Simulation summary

Task: estimate the DFT-PBEsol result for ordered HgS0.2Te0.8 (Imm2) (remark: without LO-TO splitting).
Answer: highest-frequency Γ mode without LO–TO splitting 239 1/cm

Experimentally, unstrained CdO (rocksalt, Fm-3m) has a highest zone-centre phonon of 262 cm⁻¹ (infrared measurements).
Q: What does DFT-PBEsol give for CdO (Fm-3m) (+2.25% uniaxial strain along [001], other dimensions held) (remark: without LO-TO splitting)?
A: The highest-frequency Γ mode without LO–TO splitting is 261 1/cm.

Q: What does SevenNet-0 (machine-learned potential) give for Pb2HgSTe2 (I4/mmm) (remark: without LO-TO splitting)?
A: The highest-frequency Γ mode without LO–TO splitting is 250 1/cm.

Q: What does PET-OMat-S (machine-learned potential) give for Co5CuGe3 (P63/mcm) (remark: without LO-TO splitting)?
A: The highest-frequency Γ mode without LO–TO splitting is 316 1/cm.

Q: What does PET-OMat-S (machine-learned potential) give for CoCu2Ni2 (I4mm) (remark: without LO-TO splitting)?
A: The highest-frequency Γ mode without LO–TO splitting is 278 1/cm.

Q: What does PET-OMAD-S (machine-learned potential) give for BiInPd3Sn (R3) (remark: without LO-TO splitting)?
A: The highest-frequency Γ mode without LO–TO splitting is 194 1/cm.

Task: estimate the vdW-DF-cx result for CaSnTe2 (P4/mmm) (remark: without LO-TO splitting).
Answer: highest-frequency Γ mode without LO–TO splitting 163 1/cm

Task: estimate the DFT-PBEsol result for NiPdPtSi3 (Pmm2) (remark: without LO-TO splitting).
Answer: highest-frequency Γ mode without LO–TO splitting 412 1/cm

Q: What does MACE-MPA-0 (machine-learned potential) give for Ni3Co4Ga (P4/mmm) (remark: without LO-TO splitting)?
A: The highest-frequency Γ mode without LO–TO splitting is 246 1/cm.

Q: What does SevenNet-0 (machine-learned potential) give for CoFe6Pt2Ru (P4mm) (remark: without LO-TO splitting)?
A: The highest-frequency Γ mode without LO–TO splitting is 277 1/cm.

Task: estimate the DFT-PBEsol result for Mg2Y3Sn (P-3m1) (remark: without LO-TO splitting).
Answer: highest-frequency Γ mode without LO–TO splitting 235 1/cm

Q: What does DFT-PBEsol give for Al2O5Zr (Cmcm) (remark: without LO-TO splitting)?
A: The highest-frequency Γ mode without LO–TO splitting is 837 1/cm.

Q: What does optPBE-vdW give for AlNiRu2 (Fm-3m) (remark: without LO-TO splitting)?
A: The highest-frequency Γ mode without LO–TO splitting is 327 1/cm.

Q: What does DFT-PBEsol give for C2CoPu (Amm2) (+2.25% biaxial strain in the (001) plane, other dimensions held) (remark: without LO-TO splitting)?
A: The highest-frequency Γ mode without LO–TO splitting is 1195 1/cm.

Q: What does PET-OMAD-S (machine-learned potential) give for Cs2TlInCl6 (P4/mmm) (remark: without LO-TO splitting)?
A: The highest-frequency Γ mode without LO–TO splitting is 254 1/cm.

Task: estimate the DFT (LDA) result for NiPd2Sn (P4/mmm) (remark: without LO-TO splitting).
Answer: highest-frequency Γ mode without LO–TO splitting 233 1/cm